HSE gives LiBC4P4 (P-43m) a calculated band gap of 4.1 eV.

GGA-PBEsol predicts that InAu2ZnAl (#156) has a calculated band gap of 0.0 eV.

Experiment gives unstrained LuCoC2 (Amm2) a band gap of 0 eV (a metal, no gap). r²SCAN+SOC gives LuCoC2 (#38) (+1.5% shear strain between [001] and [010]) a calculated band gap of 0.0 eV.

HSE06+D3(BJ) predicts that ordered Ga0.5Al0.5Te0.125Se0.875 (#156) (+1% uniaxial strain along [11-20]) has a calculated band gap of 1.2 eV.

r²SCAN+D3(BJ) gives ordered InTe0.5Se0.5 (#1) a calculated band gap of 0.9 eV.

AM05 gives Ag4CuAl5 (#123) (on the lattice of Ru4CuAl5) a calculated band gap of 0.0 eV.

GGA-PBEsol predicts that Rb2LaBiTe3S (#6) has a calculated band gap of 1.5 eV.

HSE gives NaSnI3 (#36) a calculated band gap of 2.6 eV.

evGW0@r²SCAN gives RbCdPO4 (I-4) a calculated band gap of 6.3 eV.

r²SCANh gives Mg3BN3 (magnesium boronitride) (#123) (at 16 GPa) a calculated band gap of 1.2 eV.

HSE gives W3Te5Se (#8) a calculated band gap of 1.4 eV.

SCAN+rVV10 predicts that Bi4Te3O4 (#38) has a calculated band gap of 0.0 eV.

AM05 predicts that IrNi (#59) (on the lattice of IrRh) has a calculated band gap of 0.0 eV.

HSE gives NbMo3 (#71) a calculated band gap of 0.0 eV.

HSE predicts that TaW2NbP4 (P-6m2) has a calculated band gap of 0.0 eV.

In the lab, unstrained AgAlSe2 (I-42d) shows a band gap of 2.5 eV. HISS predicts that AgAlSe2 (R-3m) (on the lattice of AgAlS2) has a calculated band gap of 1.9 eV.

SCAN+rVV10 predicts that Hf5Al2 (C2/m) (at 6 GPa) has a calculated band gap of 0.0 eV.

LDA gives Mg2OS (#59) (+1.6% biaxial strain in the (001) plane, other dimensions held) a calculated band gap of 2.9 eV.

TM gives Ta2NbHfN4 (Pmm2) a calculated band gap of 0.0 eV.

SOGGA gives Na3TaS4 (P-43m) a calculated band gap of 3.3 eV.

HSE gives ordered SiZr0.5Ti0.5O4 (#44) a calculated band gap of 3.7 eV.

HISS predicts that ordered In0.25Ga0.75P0.75Sb0.25 (#156) has a calculated band gap of 0.6 eV.

HSE predicts that LaScNi4In2 (P-6m2) (on the lattice of LaYNi4In2) has a calculated band gap of 0.0 eV.

When MgSiAs2 (I-42d) is measured, the band gap is 1.83 eV. r²SCAN+D3(BJ) gives MgSiAs2 (magnesium silicon arsenide) (#33) a calculated band gap of 1.8 eV.